{"compound": "AlCu", "space_group": "#123", "system": "+2% biaxial strain in the (110) plane", "method": "r2SCAN", "density of states within about 0.2 eV of the Fermi energy [states/eV per atom]": 0.296, "average vF [10⁵ m/s]": 9.487, "energy relative to the unstrained structure [meV atom⁻¹]": 9.035, "average in-plane stress (tensile positive) [GPa]": 5.186}
{"compound": "InGa₃Se₃S", "space_group": "#156", "system": "+2% biaxial strain in the (0001) plane", "method": "vdW-DF-cx", "energy relative to the unstrained structure [meV atom⁻¹]": 5.712, "average in-plane stress (tensile positive) [GPa]": 1.792}
{"compound": "MgCd2ZnSe4", "space_group": "P3m1", "method": "SevenNet-0+D3(BJ) (machine-learned potential)", "cell volume per atom [A^3/atom]": 26.5}
{"compound": "orthorhombic LaTiO3", "space_group": "Pnma", "experiment": "a = 5.644, b = 5.588, c = 7.901 Å (orthorhombic perovskite, GdFeO3-type, 8 K, Pbnm setting, high-resolution neutron powder diffraction, on the paper's own axes)", "method": "PBEsol", "a [angstrom]": 5.581, "unit-cell edge length b [angstrom]": 7.834, "lattice parameter c [angstrom]": 5.509, "mass density [g/cm3]": 6.475, "mean nearest-neighbour (NN) spacing [angstrom]": 2.087, "shortest O–neighbor distance in the first coordination shell [angstrom]": 1.990}
{"compound": "Zn₂SeTe", "space_group": "#187", "method": "PBE", "remark": "doubtful", "ΔHf [eV per atom]": -0.25}
{"compound": "Ni₅AgSn₂", "space_group": "#38", "method": "vdW-DF-cx", "ΔHf [eV per atom]": -0.02}
{"compound": "PbSi₃C₂Ge₂", "space_group": "#156", "system": "at 4 GPa", "method": "MS2", "density of states within about 0.2 eV of the Fermi energy [states/eV per atom]": 0.202}
{"compound": "tetragonal hafnium oxide", "experiment": "HfO2 (P21/c): volume = 11.53 Å³/atom (diffraction)", "method": "MACE-MPA-0 (machine-learned potential)", "cell volume per atom [A^3/atom]": 11.3}
{"compound": "HfZrNbN₃", "space_group": "#44", "system": "+2.25% biaxial strain in the (100) plane", "method": "MS2", "density of states within about 0.2 eV of the Fermi energy [states/eV per atom]": 0.361}
{"compound": "ZnBi₂SnO₆", "space_group": "#146", "method": "PBEsol", "average electron effective mass [mₑ]": 1.07}
{"compound": "cementite-type tricobalt carbide", "system": "-3.6% uniaxial strain along [100], other dimensions held", "method": "PBEsol", "calculated band-gap energy [eV]": 0.00}
{"compound": "Hg₂ZnTe₃", "space_group": "#44", "system": "+1.5% biaxial strain in the (010) plane", "method": "Stillinger-Weber (force field)", "energy relative to the unstrained structure [meV atom⁻¹]": 3.094, "average in-plane stress (tensile positive) [GPa]": 1.031}
{"compound": "Sr₂TiNbO₆", "space_group": "#123", "system": "on the lattice of Sr2ZrNbO6", "method": "PBE", "remark": "doubtful: the k-mesh, or the interpolation on it, may be too coarse", "density of states within about 0.2 eV of the Fermi energy [states/eV per atom]": 0.243}
{"compound": "Ag2InGaTe4", "space_group": "Ama2", "method": "MACE-MPA-0 (machine-learned potential)", "cell volume per atom [A^3/atom]": 33.8}
{"compound": "Cu₂ZnHfSe₄", "space_group": "#121", "method": "PBE", "remark": "doubtful: it includes the strain energy of another functional's geometry", "ΔHf [eV per atom]": -0.61}
{"compound": "TiMo₂CN₂", "space_group": "#164", "system": "on the lattice of TiNb2CN2", "method": "PBEsol", "density of states within about 0.2 eV of the Fermi energy [states/eV per atom]": 0.541, "polarization-averaged intraband plasma energy [eV]": 5.722, "ħω_p,ab [eV]": 6.347, "c-axis unscreened plasma energy [eV]": 4.204, "(ρλ)_avg over directions [10⁻¹⁶ Ω m²]": 8.021, "ρλ perpendicular to the c-axis [10⁻¹⁶ Ω m²]": 6.527}
{"compound": "In₃BN₄", "space_group": "#156", "method": "PBEsol", "ΔHf [eV per atom]": 0.15}
{"compound": "γ-germanium nitride", "space_group": "#227", "experiment": "Ge3N4 (amorphous): static permittivity = 8 (CVD film)", "method": "PBEsol", "εs": 15.6}
{"compound": "KLaTi2O6", "space_group": "P4/mmm", "system": "started as Cm", "method": "PBEsol", "cell volume per atom [A^3/atom]": 11.8}
{"compound": "barium hexafluorogermanate", "space_group": "#166", "system": "+2.4% biaxial strain in the (0001) plane", "method": "PBE", "remark": "doubtful", "lowest Γ-point phonon frequency excluding acoustic modes (imaginary reported as negative) [cm⁻¹]": 48.24}
{"compound": "w-boron nitride", "experiment": "BN (hexagonal, P63/mmc): Young's modulus = 33.78 GPa (ceramic, 298 K, hot-pressed, perpendicular to pressing); BN (zincblende, F-43m): shear modulus = 410 GPa (ceramic, resonance ultrasound spectroscopy with micromechanics correction)", "method": "PET-OMat-S (machine-learned potential)", "G_VRH [GPa]": 375.6, "Hill-averaged Young's modulus [GPa]": 836.3, "second-order elastic constant C11 [GPa]": 910.9, "second-order elastic constant C12 [GPa]": 142.4, "second-order elastic constant C13 [GPa]": 29.66, "second-order elastic constant C33 [GPa]": 1017}
{"compound": "zinc metastannate", "space_group": "#155", "system": "at 10 GPa", "experiment": "ZnSnO3 (R-3) at ambient pressure: optical gap = 3.7 eV (at an unstated temperature, by optical absorption)", "method": "PBE+D3(BJ)", "calculated direct gap Eg,dir [eV]": 1.278}
{"compound": "Cs₂NaBiI₆", "space_group": "#225", "system": "+1.5% biaxial strain in the (111) plane, other dimensions held", "method": "r2SCAN", "energy relative to the unstrained structure [meV atom⁻¹]": 1.789, "average in-plane stress (tensile positive) [GPa]": 0.418}
{"compound": "Sb2Te3", "system": "sheet, -2% biaxial strain in its plane", "method": "PBE", "mean nearest-neighbour (NN) spacing [angstrom]": 3.033, "separation of the outermost nuclei along the surface normal [angstrom]": 7.555, "shortest Sb–neighbor distance in the first coordination shell [angstrom]": 2.997, "maximum first-shell bond length around antimony [angstrom]": 3.177}
{"compound": "Ta6Mo", "space_group": "C2/m", "system": "+2% uniaxial strain along [010]", "method": "PBE", "density of states within about 0.2 eV of the Fermi energy [states/eV per atom]": 1.094}
{"compound": "Al₂SeS", "space_group": "#187", "system": "-1.5% biaxial strain in the (0001) plane", "method": "PBE+D3(BJ)", "lattice strain perpendicular to the (0001) planes [%]": 0.739}
{"compound": "MnFe₃Pt₂Pd₂", "space_group": "#47", "method": "RPBE", "density of states within about 0.2 eV of the Fermi energy [states/eV per atom]": 0.947, "spin polarization near the Fermi level [%]": -52.07, "maximum local spin moment [μ_B]": 3.321}
{"compound": "Ba₂CaMoO₆", "space_group": "#87", "method": "PBEsol", "calculated band-gap energy [eV]": 2.24}
{"compound": "Ta₂Nb₃C₅", "space_group": "#71", "system": "+1.5% uniaxial strain along [100]", "method": "r2SCAN", "maximum first-shell bond length around tantalum [angstrom]": 2.248, "⟨ε⊥⟩ [%]": -0.334}
{"compound": "platinum digermanide", "space_group": "#139", "method": "PET-OMAD-S (machine-learned potential)", "relative energy vs. the Pnnm polymorph [meV atom⁻¹]": 367.7}
{"compound": "Sn₃ReS₈", "space_group": "#187", "method": "PBE+D3(BJ)", "density of states within about 0.4 eV of the Fermi energy [states/eV per atom]": 0.195}
{"compound": "W₂MoSi₆", "space_group": "#21", "system": "+1.5% uniaxial strain along [100]", "method": "HSE06", "calculated direct gap Eg,dir [eV]": 0.974}